Computed values

Crystal, Symmetry, Case, experiment, Functional, Mean atomic volume [Å^3/atom]
silver mercury tin selenide Ag2HgSnSe4, Pmn21, +2% uniaxial strain along [001], unstrained Ag2HgSnSe4 (Pmn21): volume = 27.13 Å³/atom (diffraction), r2SCAN meta-GGA, 28.4
HgCd2S2Se, R3m, -, -, r2SCAN meta-GGA, 26.8
cubic TiC, -, -, volume = 10.13 Å³/atom (diffraction), PET-MAD-S 1.6 (machine-learned potential), 10.3
lithium calcium yttrium sulfide Li2CaY3S6, C2/m, -, -, PET-OMat-S (machine-learned potential), 21.0
Ba2MgSeO6, Fm-3m, +2.4% biaxial strain in the (001) plane, -, OFR2, 12.8
Ga4SbBi3, R3m, -, -, r2SCAN meta-GGA, 31.2
niobium molybdenum chromium nitride NbMo2CrN4, P3m1, P3m1 order with 4% unlike pairs, -, r2SCAN meta-GGA, 9.7
NbIrGe, P-42m, -, NbIrGe (Pnma): volume = 15.52 Å³/atom (diffraction), r2SCAN+D3(BJ), 18.1